Computed values

compound & space group & case & method & remark & result & lab value \\
\hline
CdHgS2 & P3m1 & (11-20) surface, 4.2 Å film & HSE06@PBE & - & valence band maximum below the vacuum level 6.59 eV & - \\
ZnIn3Al6 & #1 & - & PBEsol & doubtful: the cell and its end members may not have kept one structure & excess enthalpy over a mechanical mixture of C2/m Zn2Al3 and C2/m In2Al3 12.76 meV atom⁻¹ & - \\
ordered Hg0.8Cd0.2Se0.2Te0.8(11-20) & #160 & film thickness 4.6 Å & PBEsol & - & E_surf 0.15 J m⁻² & - \\
MgB2Si2 & #14 & neutral Mg vacancy, 30-atom simulation cell, with respect to the elemental phases & MACE-MPA-0 (machine-learned potential) & - & energy of formation 1.80 eV & - \\
WSiC2 & P3m1 & (11-20) surface, 7.7 Å film & PBE & doubtful: it includes the strain energy of another functional's geometry & E_surf 2.03 J m⁻² & - \\
Ga2AlAsSb2 & #156 & - & PET-OMat-S (machine-learned potential) & - & min. optical phonon freq. at Γ (imag. as negative) 41.32 cm⁻¹ & - \\
MoSeTe & #164 & nanosheet, 4-layer stack & RPBE & - & valence band maximum below the vacuum level 4.75 eV & - \\
PtS & P42/mmc & - & LDA & - & computed Eg 0.31 eV & optical gap = 0.8 eV (300 K, direct) \\
cubic perovskite KMnF3 & - & - & PBE & - & G_VRH 26.50 GPa; VRH Young's modulus 69.41 GPa; c11 105.4 GPa; c12 38.58 GPa; c44 22.68 GPa; maximum local spin moment 4.199 μB & shear modulus = 32.5 GPa (VRH average of elastic constants of Aleksandrov et al.), C11 = 114.6 GPa (perovskite, single crystal, 298 K, Brillouin light scattering), C12 = 40.5 GPa (cubic, single crystal, Brillouin scattering), C44 = 25.6 GPa (perovskite, single crystal, 298 K, Brillouin light scattering), ordered moment = 5 μB (perovskite, for Mn) \\
Ta2NbVO10 & #6 & - & revPBE & - & ΔHf -2.50 eV/atom & - \\
AlCu & C2/m & neutral Al-on-Cu antisite, 36-atom cell & PBE & - & average nearest-neighbor outward relaxation at the defect site 0.019 Å; maximum host-atom displacement 0.070 Å & - \\
HfOs & #166 & neutral Hf on the Os site, biaxially strained by +2% in the (111) plane, supercell of 32 atoms, hafnium-rich & PET-OMat-S (machine-learned potential) & - & energy of formation 0.89 eV & - \\
ZnSiN2 & #166 & - & PBE & - & cell parameter a 2.847 Å; length of lattice vector c 15.05 Å; density ρ 5.727 g/cm3; average nearest-neighbor distance ⟨dNN⟩ 2.005 Å; shortest interatomic contact 1.933 Å & - \\
GeSi2N4(010) & #11 & film thickness 7.4 Å & MACE-MPA-0 (machine-learned potential) & - & E_surf 2.29 J m⁻² & - \\
Ge4Si3C & Cm & (010) surface, 5.6 Å film & SCAN & - & DOS within ~0.2 eV of EF 0.117 states/eV per atom & - \\
AlAs & - & (001) thin film, approx. thickness 8 Å, In instead of the outermost Al & PW91 & - & electron work function 4.32 eV & - \\
Hf2NbCN2 & P3m1 & neutral C vacancy, 24-atom cell, from the pure elements & MACE-MPA-0 (machine-learned potential) & - & energy of formation 1.53 eV & - \\
W2Mo(001) & #69 & film thickness 6.7 Å & PBEsol & - & DOS within ~0.2 eV of EF 0.896 states/eV per atom & - \\
Mn(111) & #225 & film thickness 18.2 Å & PBE & doubtful & E_surf 2.57 J m⁻² & - \\
wurtzite BAs & #186 & Te on the As site, on 1 of 18 sublattice sites & PBE & - & cell parameter a 3.420 Å; length of lattice vector c 5.609 Å; average distance from the dopant site to its 4 nearest neighbors 2.248 Å; relative change in volume per atom 1.819 % & - \\
GaAl2P3(010) & #44 & film thickness 17.4 Å & WC & - & EA 4.49 eV & - \\
Hf4ZrSe10 & C2/m & sheet, 2 layers & r²SCAN+D3(BJ) & - & average nearest-neighbor distance ⟨dNN⟩ 2.664 Å; thickness between the outermost atoms 9.349 Å; average spacing between adjacent layers 6.217 Å & - \\
Zr3Ag & #123 & ε_biaxial = -1%, strain plane (001) & r2SCAN & - & DOS within ~0.4 eV of EF 1.164 states/eV per atom & - \\
Ge4Bi3SbTe10 & #6 & - & revPBE & doubtful: it includes the strain energy of another functional's geometry & excess enthalpy over a mechanical mixture of Cm Ge2Sb2Te5 and Cm Ge2Bi2Te5 -0.304 meV atom⁻¹ & - \\
CoP & - & (100) thin film, ~8 Å thick & PBEsol & - & cell parameter a 3.235 Å; cell length b 5.465 Å; average nearest-neighbor distance ⟨dNN⟩ 2.184 Å; thickness between the outermost atoms 6.797 Å & - \\
Bi2Te2Se & #166 & - & PBE+D4 & doubtful: the gap is so narrow that the bands may be crossed or inverted & computed Eg 0.05 eV & band gap = 0.3 eV (n-type) \\
face-centered cubic Rh(001) & - & film thickness 3.8 Å & PBE & - & DOS within ~0.2 eV of EF 2.252 states/eV per atom & - \\
NaIn2 & #191 & - & PBEsol & - & DOS within ~0.2 eV of EF 0.472 states/eV per atom; ⟨vF⟩ 8.679 10⁵ m/s & - \\
delta′-NbN & P63/mmc & neutral N vacancy, 36-atom cell, Nb-rich & PET-MAD-S 1.6 (machine-learned potential) & - & energy of formation -0.72 eV & - \\
GaVC2(11-20) & #186 & film thickness 8.2 Å & PBEsol & - & valence band maximum below the vacuum level 4.54 eV & - \\
Ba2Zr6BCl17 & #87 & Se on the Cl site (site 4 of 4), on 1 of 17 sublattice sites & PBE & doubtful & net spin magnetic moment per cell 1 μB; maximum local spin moment 0.199 μB & - \\
Zn3SSe2(11-20) & #156 & film thickness 4.0 Å & HSE06@PBE & - & valence band maximum below the vacuum level 6.68 eV & - \\